Simulation summary

According to r2SCAN meta-GGA, Ni5 Si1 Sn1 in P4/mmm, #123 has a plasma frequency of 2.84 eV, a rms Fermi velocity of 4.70 ×10⁵ m/s, a resistivity times mean free path of 29.9 ×10⁻¹⁶ Ω m², a lowest plasma frequency of 2.68 eV, a highest plasma frequency of 3.15 eV and a resistivity times mean free path along best axis of 24.2 ×10⁻¹⁶ Ω m².
At the r2SCAN meta-GGA level, the 99Ru Mössbauer spectrum of Ca1 O6 Ra2 Ru1 in Fm-3m, #225 shows an isomer shift against Ru metal (Ru) of 0.31 mm/s, a quadrupole coupling (Ru) of -0.49 mm/s, a field gradient Vzz (Ru) of -6.38 ×10²¹ V/m² and a field gradient's asymmetry (Ru) of 0.00.
According to r2SCAN meta-GGA, As4 Hf1 Ni1 Pd3 Ti2 in Pm, #6 (remark: metallic, and in good metals electrons carry most of the heat) has a bulk over shear modulus of 2.38, a longitudinal sound speed of 5.04 km/s, a transverse sound speed of 2.61 km/s, a mean sound speed of 2.92 km/s, a Debye temperature of 341 K and a minimum lattice thermal conductivity of 0.88 W/(m K).
According to r2SCAN meta-GGA, Ir2 Sc1 Si1 in Cmcm, #63 has an interband ε2 (3 eV) of 14 and an interband ε2 (5 eV) of 7.7.
According to r2SCAN meta-GGA, Li1 N1 Sn1 Sr1 in I4mm, #107 has an absorption of a small sphere in water (400 to 700 nm) of 29 μm²/μm³ and an absorption of a small sphere in water (700 to 1350 nm) of 8.4 μm²/μm³.
At the r2SCAN meta-GGA level, Nb6 Pt1 Sb1 in Pm-3, #200 shows a permittivity at 633 nm (ε1) of -7.4 and a permittivity at 633 nm (ε2) of 36.
According to r2SCAN+rVV10, Rb4 S12 Sr1 U3 in Im-3m, #229 has a volume of 28.6 Å³ per atom.
At the r2SCAN+U level, Fe1 O6 Sr1 Te1 in P-31c, #163 shows an electron mass (in the ab plane) of 1.4 m_e and an electron mass (along c) of 3.7 m_e.
At the r2SCAN meta-GGA level, Hg1 La1 Pd1 in P-62m, #189 shows a states at the Fermi level per eV per atom of its element (La 5d) of 1.10, a states at the Fermi level per eV per atom of its element (La 4f) of 0.15, a states at the Fermi level per eV per atom of its element (Pd 4d) of 0.13 and a states at the Fermi level per eV per atom of its element (Hg 5d) of 0.019.
At the r2SCAN meta-GGA level, CaPt2GeSi in P4/nmm shows a calculated band gap of 0.00 eV.
According to r2SCAN meta-GGA, La2Rh5InSi2 in P4/mbm has an electrons per atom (filled shells, In 5s) of 1.1, a band centre from the Fermi level (filled shells, In 5s) of -6.15 eV, an electrons per atom (filled shells, In 5p) of 2.2, a band centre from the Fermi level (filled shells, In 5p) of -2.70 eV, an electrons per atom (filled shells, Si 3p) of 2.5 and a band centre from the Fermi level (filled shells, Si 3p) of -4.38 eV.
According to r2SCAN+rVV10 shifted to the HSE06 gap, I3 K2 Na1 in Immm, #71 has a refractive index at long wavelengths of 1.76, an electronic permittivity of 3.11, a refractive index at 589 nm of 1.80, a birefringence at long wavelengths of 0.002, a birefringence at 589 nm of 0.003 and a Abbe number of 26.
At the r2SCAN meta-GGA level, Rh1 Ta2 W1 in P4/mmm, #123 shows a shear modulus of 84.5 GPa, a Young's modulus of 228 GPa, a Poisson ratio of 0.35, a density of 16.5 g/cm³, a hydrostatic bulk modulus of 255 GPa and a universal anisotropy index of 0.12.
At the r2SCAN meta-GGA level, Zr2OsPtBi2 in I-42d shows an electrons per atom (filled shells, Bi 6s) of 1.6, a band centre from the valence band top (filled shells, Bi 6s) of -11.54 eV, an electrons per atom (filled shells, Bi 6p) of 3.5 and a band centre from the valence band top (filled shells, Bi 6p) of -3.38 eV.
According to r2SCAN+rVV10, beta-CsPbBr3 has an electron density of states mass of 0.45 m_e, an effective density of conduction states at 300 K of 7.7e+18 per cm³, a distance to the next conduction band of 0.21 eV, a hole mass of 0.25 m_e, a hole density of states mass of 0.24 m_e and an effective density of valence states at 300 K of 3e+18 per cm³. In experiments on CsPbBr3 (Pnma), the hole mass is 0.24 m_e (single crystal, angle-resolved photoelectron spectroscopy).
At the r2SCAN shifted to the HSE06 gap level, CsCaHfF7 in Cmcm shows a refractive index at long wavelengths of 1.48, an electronic permittivity of 2.20, a refractive index at 589 nm of 1.49, a birefringence at long wavelengths of 0.008, a birefringence at 589 nm of 0.008 and a Abbe number of 93.